First-principles data

According to r²SCAN, Ag2YInSe4 (space group I-4) has a conduction-band effective mass of 0.24 m_0.
At the HSE level, HfSn2N4 (space group Pm) (on the lattice of GeSn2N4) shows a calculated direct band gap of 2.234 eV.
At the PET-OMat-S+D3(BJ) (machine-learned potential) level, rhombohedral BaTiO3 (space group R3m) (-1.2% biaxial strain in the (0001) plane) shows a strain energy of 3.720 meV/atom and an average in-plane stress (σ_xx + σ_yy)/2 (tensile > 0) of -3.909 GPa.
At the r²SCAN level, an atomically thin sheet of MoSSe (remark: without LO-TO splitting) shows a highest Γ-point phonon frequency of 426 cm-1.
At the PBE+U level, Ca2Mn2SiO7 (space group P2_1) shows a net magnetization of 0.00 μ_B/atom.
At the PBE+rVV10L level, TiSnS3Se (space group P3m1) (remark: doubtful: it includes the strain energy of another functional's geometry) shows a ΔE_f of -0.84 eV/atom.
At the GGA-PBE level, InSbTe3 (space group Immm) shows a crystal density of 6.444 g cm⁻³, a mean NN distance of 3.085 angstrom, a cell length a of 4.418 angstrom, a b-axis length of 6.273 angstrom, a lattice parameter c of 23.03 angstrom and an average of the 6 shortest interatomic distances from the In site of 3.147 angstrom.
According to PET-MAD-S 1.6 (machine-learned potential), Pb2CGe (space group P3m1) has a frequency of the lowest Γ-point optical mode (negative values denote imaginary frequencies) of 42.68 cm-1.
According to RPBE, ordered W0.5Mo0.5SeTe (space group P3m1) (+0.75% uniaxial strain along [11-20]) has a calculated direct band gap of 1.081 eV.
At the r²SCAN level, a sheet of HfTiS2Se2 (+1% uniaxial strain along a shortest lattice vector) shows a strain energy of 0.801 meV/atom and a uniaxial stress (tension positive) of 0.770 N/m.
Experiment gives ScN (Fm-3m) a static permittivity of 29.5 (film, spectroscopic ellipsometry). At the GGA-PBEsol level, h-ScN (remark: doubtful) shows a static dielectric constant κ of 34.5.
According to GGA-PBEsol, Ga2AsCl (space group Pmn21) (+1% biaxial strain in the (001) plane) has a frequency of the lowest Γ-point optical mode (negative values denote imaginary frequencies) of 46.01 cm-1.